Computed values

CuSb2Xe4F20 (space group I-4); r2SCAN+rVV10; magnitude of the Cu spin magnetic moment with spin-orbit coupling 0.76 μ_B; total spin magnetization with SOC 1.00 μB per formula unit
Zr₆Co₁₆Al₇ (space group No. 225); r²SCAN; main component Vzz of the EFG tensor at Zr 5.90 ×10²¹ V/m²; ηQ(Zr) 0.09; magnitude of the Zr quadrupole coupling constant 25.1 MHz; highest-frequency Zr NQR line 7.52 MHz
BeSnAsP (space group I212121); r²SCAN; shear modulus G 50.6 GPa; elastic modulus (E) 123 GPa; Poisson's ratio (μ) 0.22; D_calc 4.61 g/cc; K 73.3 GPa; elastic anisotropy index Aᵁ 0.35
Pt₂AuB (space group No. 160); r²SCAN; L* 78; CIE a* -1; CIELAB yellow-blue coordinate b* 7; CIE 1976 a,b chroma 7
FeGaCm₃S₇ (space group No. 173); r²SCAN; energy above hull (E_hull) 2 meV/atom; cohesive energy per atom 4.98 eV per atom; D_calc 7.07 g/cc; total magnetic moment 0.00 μB per formula unit; energy of formation including the spin-orbit interaction -1.671 eV per atom
K2Pd(NO3)4 (space group P21/c); r²SCAN; volume per atom 15.5 A^3/atom [observed: volume = 15.27 Å³/atom (diffraction)]
Sr4Mg3Ga (space group P4/mmm); r²SCAN; spectral extent of optical hyperbolicity 0.00 eV; ⟨ε2^inter⟩ (800–2500 nm) 23
Fe₅Co₂ (space group No. 12); r²SCAN; occupation n_3d per Fe atom 6.8; occupied Fe 3d band centre relative to EF -2.54 eV; occupation n_3d per Co atom 7.7; occupied Co 3d band centre relative to EF -3.02 eV
SbS2 (space group P21); r2SCAN+rVV10; B/G 1.17; longitudinal speed of sound 3.13 km s⁻¹; shear-wave speed cs 1.98 km s⁻¹; average speed of sound 2.18 km s⁻¹; Debye characteristic temperature 225 K; minimum phonon thermal conductivity 0.47 W/m-K
BaCu₃S₃ (space group No. 223); r²SCAN; ηQ(S) 0.00; magnitude of the S quadrupole coupling constant 6.28 MHz; highest-frequency S NQR line 3.14 MHz
La₄Bi₂SbTe (space group No. 10); r2SCAN+rVV10; free-carrier plasma frequency 3.02 eV; square root of the mean-square Fermi velocity 6.38 ×10⁵ m/s; ρλ 34.4 ×10⁻¹⁶ Ω m²; plasma frequency along the direction where it is lowest 2.99 eV; largest principal value of ωp 3.04 eV; ρλ product along the best axis 33.8 ×10⁻¹⁶ Ω m²
PuCdPN (space group No. 166); r²SCAN; occupation n_6d per Pu atom 1.9; occupied Pu 6d band centre relative to EF -3.54 eV; occupation n_5f per Pu atom 5.0; occupied Pu 5f band centre relative to EF -1.76 eV; occupation n_4d per Cd atom 9.9; occupied Cd 4d band centre relative to EF -9.19 eV
SbO(SO4) (space group P-1); r2SCAN + SOC; energy separation of the spin-split valence bands 0.00 meV; k-linear spin-splitting coefficient of the valence band 0.00 eV Å; energy separation of the spin-split conduction bands 0.00 meV; linear spin-splitting coefficient of the conduction band 0.00 eV Å
NdSmCl₃ (space group No. 12); r2SCAN+rVV10 shifted to the HSE06 gap; refractive index for 589 nm light polarised parallel to the b-axis 1.60; refractive index at 589 nm for light polarized at 18° to a 1.94; principal refractive index at 589 nm (axis inclined 45° to c) 2.81
Na₄Ce₃PuS₈ (space group No. 166); r²SCAN; volume per atom 24.6 A^3/atom
Cs₂GeSe₂S (space group No. 12); r2SCAN+rVV10; occupation n_5p per Cs atom 6.0; centroid of the occupied Cs 5p PDOS (E_VBM = 0) -7.68 eV; occupation n_4s per Ge atom 1.2; centroid of the occupied Ge 4s PDOS (E_VBM = 0) -9.31 eV; occupation n_4p per Ge atom 2.2; occupation n_4p per Se atom 4.9
Zr3Zn (space group Pmma); r²SCAN; main component Vzz of the EFG tensor at Zn -2.18 ×10²¹ V/m²; ηQ(Zn) 0.65; magnitude of the Zn quadrupole coupling constant 6.43 MHz; highest-frequency Zn NQR line 1.80 MHz
Sr₆Mg₂N (space group No. 225); r²SCAN; occupation n_2p per N atom 4.9; occupied N 2p band centre relative to EF -2.48 eV
iridium (space group No. 166), 193Ir Mössbauer effect; r²SCAN; isomeric shift of iridium referred to Ir metal 0.50 mm/s
AgIn₂SbO₆ (space group No. 146); r²SCAN; energy above hull (E_hull) 66 meV/atom; cohesive energy per atom 4.19 eV per atom; D_calc 7.07 g/cc; energy of formation including the spin-orbit interaction -1.458 eV per atom
La6NiCl11 (space group C2/m); HSE06; calculated energy gap 0.41 eV
Hf3O3N2 (space group Cm); r²SCAN; B/G 2.38; longitudinal speed of sound 5.83 km s⁻¹; shear-wave speed cs 3.03 km s⁻¹; average speed of sound 3.39 km s⁻¹; Debye characteristic temperature 419 K; minimum phonon thermal conductivity 1.1 W/m-K
ZrNb₂Si₂ (space group No. 127); r²SCAN; unscreened Drude ħω_p 2.75 eV; minimum principal-axis bare plasma energy ħω_p,min 2.51 eV; lowest-energy plasmon 19.28 eV; solar-weighted absorptance of an optically thick sample 44 %; visible light transmittance of a 10 nm film 22 %; spectral extent of optical hyperbolicity 0.00 eV
Ba₂MgRhO₆ (space group No. 225); r²SCAN; ηQ(Rh) 0.00; main component Vzz of the EFG tensor at O 8.54 ×10²¹ V/m²; ηQ(O) 0.00; magnitude of the O quadrupole coupling constant 5.29 MHz; highest-frequency O NQR line 1.59 MHz
LiFeAs (space group P4/nmm); r²SCAN; avg. Bader vol. (Li) 3.7 Å3; avg. Bader vol. (Fe) 13.0 Å3; avg. Bader vol. (As) 30.4 Å3
YMg₂MnH₈ (space group No. 164); r2SCAN + SOC; r²SCAN bandgap including SOC 1.23 eV
strontium pyrophosphate (space group No. 62); HSE06; calculated energy gap 6.99 eV
WRu5Ga4 (space group P4/mmm); r²SCAN; Im ε_inter at ħω = 3 eV 16; Im ε_inter at ħω = 5 eV 10
KNaHgSe₂ (space group No. 13); HSE06; calculated energy gap 2.61 eV
VW₅Ir₆ (space group No. 71); r²SCAN; volume-normalised absorption cross-section of a small spherical particle in water over 400–700 nm 8.3 μm²/μm³; volume-normalised absorption cross-section of a small spherical particle in water over 700–1350 nm 4.8 μm²/μm³
La₃FeSn (space group No. 99); r²SCAN; ΔHf -0.35 eV per atom
Cs₃AcV₂S₈ (space group No. 164); r2SCAN+rVV10; main component Vzz of the EFG tensor at Ac -10.9 ×10²¹ V/m²; ηQ(Ac) 0.00; main component Vzz of the EFG tensor at V -2.69 ×10²¹ V/m²; ηQ(V) 0.00; magnitude of the V quadrupole coupling constant 3.38 MHz; highest-frequency V NQR line 0.725 MHz